DFT results

Q: What does hybrid DFT (HSE06) give for PtNi₃La₄O₁₀ (P-1)?
A: The crystallographic density Dx is 7.634 g/cc, the average distance from each atom to its closest neighbor is 2.040 angstrom, the unit-cell edge length a is 5.587 angstrom, the lattice parameter b is 5.614 angstrom, the c lattice constant is 7.591 angstrom and the mean bond length between the Pt site and its 4 nearest neighbours is 2.010 angstrom.

Task: estimate the r2SCAN+rVV10 result for PtSn₂Se₆ (C2/m) (biaxial ε∥ = +1%, (001) plane).
Answer: theoretical Eg^dir 1.186 eV

Q: What does MACE-MPA-0 (machine-learned potential) give for RhFeZr₂ (P4/mmm)?
A: The average volume per atom is 16.9 Å3/atom.

Task: estimate the PBEsol+SOC result for Pt₃Co (P4/mmm).
Answer: magnetic moment per atom 0.66 μB per atom
As measured, Co0.25Pt0.75 (Pm-3m) has a saturation moment per atom of 0.7 μB.

Q: What does PET-OMat-S+D3(BJ) (machine-learned potential) give for krypton (Im-3m)?
A: The average volume per atom is 52.2 Å3/atom.

Task: estimate the DFT (r2SCAN) result for MoZrHfN₂ (Cm).
Answer: average volume per atom 13.1 Å3/atom

Q: What does hybrid DFT (HSE06) give for ZnNi₄Sc (F-43m) (biaxial ε∥ = +0.75%, (001) plane)?
A: The average volume per atom is 12.7 Å3/atom.

Task: estimate the mBJ result for ordered HgS₀.₆Se₀.₄ (Cm) (+0.8% uniaxial deformation along [010]).
Answer: theoretical Eg^dir 0.362 eV

Task: estimate the r2SCAN-L result for Co₆Rh (C2/m).
Answer: magnetic moment per atom 1.57 μB per atom

Task: estimate the PBEsol+DMFT result for Sn₂GaFe₃ (P6/mmm) (remark: not the ground state).
Answer: maximum PM-phase persistent d-shell moment 1.481 Bohr magnetons, largest instantaneous d-shell magnetic moment 2.143 Bohr magnetons and mass enhancement factor 3.808

Q: What does DFT-LDA give for SnCo₂Sc (P4/mmm) (P4/mmm configuration, 67% heteroatomic pairs) (remark: doubtful)?
A: The average volume per atom is 13.9 Å3/atom.
When SnCo2Sc (Fm-3m) is measured, the volume is 14.81 Å³/atom (diffraction).

Q: What does DFT (PBEsol) give for Hf₄Ba₅O₁₃ (I4/mmm) (-2% uniaxial deformation along [001])?
A: The average electron effective mass is 0.48 mₑ.

Task: estimate the rMS-RPBEl result for ordered Rb₀.₅Cs₀.₅O₃ (Cmmm).
Answer: electronic DOS in a window of about ±0.2 eV centered on the Fermi energy 1.595 states/eV per atom

Task: estimate the DFT (PBEsol) result for Zn₃MgSe₂Te₂ (Cmm2).
Answer: average volume per atom 26.2 Å3/atom

Q: What does PET-MAD-S 1.6 (machine-learned potential) give for lead polonide (F-43m) (remark: doubtful: the cell is unstable against strain in DFT)?
A: The C11 is 24.92 GPa, the C12 is 23.06 GPa and the C44 is -3.49 GPa.

Q: What does MACE-MPA-0 (machine-learned potential) give for TaNb2MoS8 (P-6m2) (remark: doubtful: it includes the strain energy of another functional's geometry)?
A: The formation energy is -0.97 eV atom⁻¹.

Task: estimate the SevenNet-l3i5 (machine-learned potential) result for Co₂NiTi (P4/mmm) (remark: doubtful: it relaxed to a cell whose proportions differ from the given one's by over 8%).
Answer: Hill shear modulus 63.15 GPa, polycrystalline Young's modulus (Hill) 168.9 GPa, C11 227.1 GPa, C12 136.2 GPa, C13 152.3 GPa and C33 225.7 GPa

Q: What does hybrid DFT (HSE06) give for HgZn3Se4 (I-42m)?
A: The theoretical energy band gap is 1.59 eV.

Task: estimate the DFT (PBEsol) result for SnZn₂Au (P4/mmm).
Answer: electronic DOS in a window of about ±0.2 eV centered on the Fermi energy 0.374 states/eV per atom, average electron speed at the Fermi level 11.62 10⁵ m/s, C11 79.80 GPa, C12 80.54 GPa, C13 76.32 GPa and C33 82.58 GPa

Task: estimate the DFT (PBEsol) result for SiN₂ (Pa-3) ((001) in-plane biaxial strain of +2.4%, no out-of-plane cell relaxation).
Answer: average electron effective mass 0.60 mₑ

Task: estimate the HISS+SOC result for In₇AsSb₆ (I-4m2).
Answer: theoretical Eg^dir 0.223 eV

Task: estimate the DFT (PBEsol) result for GaTiF₆ (R-3).
Answer: formation energy -2.95 eV atom⁻¹

Q: What does r2SCAN+D3(BJ) give for Sn₄ZrS₄Se₆ (P3m1)?
A: The average electron effective mass is 0.51 mₑ.

Q: What does PET-OMAD-S (machine-learned potential) give for Pb2ZnSnS4 (R-3m)?
A: The Hill shear modulus is 12.28 GPa, the polycrystalline Young's modulus (Hill) is 34.58 GPa, the C11 is 66.64 GPa, the C12 is 60.16 GPa, the C13 is 54.02 GPa and the C33 is 99.05 GPa.

Q: What does DFT (PBEsol) give for NiCo₃TaTi (R3m)?
A: The magnetic moment per atom is 0.09 μB per atom.

Task: estimate the PBEsol+DMFT result for Al₂RhFe (P4/mmm).
Answer: theoretical energy band gap 0.00 eV

Q: What does RPA@r2SCAN give for Hf₂MgN (R-3m) (R-3m starting geometry)?
A: The formation energy is -0.83 eV atom⁻¹.

Q: What does DFT (PBEsol) give for CsCl-type AlIr?
A: The electronic DOS in a window of about ±0.2 eV centered on the Fermi energy is 0.252 states/eV per atom, the Hill shear modulus is 100.6 GPa, the polycrystalline Young's modulus (Hill) is 265.8 GPa, the C11 is 330.8 GPa, the C12 is 206.3 GPa and the C44 is 138.8 GPa.

Q: What does MACE-MPA-0 (machine-learned potential) give for Mg4Sn4TeSSe6 (Cm)?
A: The Hill shear modulus is 13.09 GPa, the polycrystalline Young's modulus (Hill) is 34.89 GPa, the ν (Hill average) is 0.333, the polycrystalline longitudinal elastic wave velocity vl is 3.472 km s⁻¹, the speed of sound (shear waves, polycrystal) is 1.739 km s⁻¹ and the θD from elastic constants is 189.2 K.

Task: estimate the DFT (PBEsol) result for Al₅Ni₃IrRu (Cm).
Answer: electronic DOS in a window of about ±0.2 eV centered on the Fermi energy 0.509 states/eV per atom

Task: estimate the DFT (PBEsol) result for CdZnSeTe (P3m1) (remark: without LO-TO splitting).
Answer: highest optical phonon frequency at Γ 206 cm^-1

Task: estimate the SevenNet-0 (machine-learned potential) result for ZrC12 (Fm-3m).
Answer: lowest zone-centre optic mode frequency (negative when imaginary) -318.1 cm^-1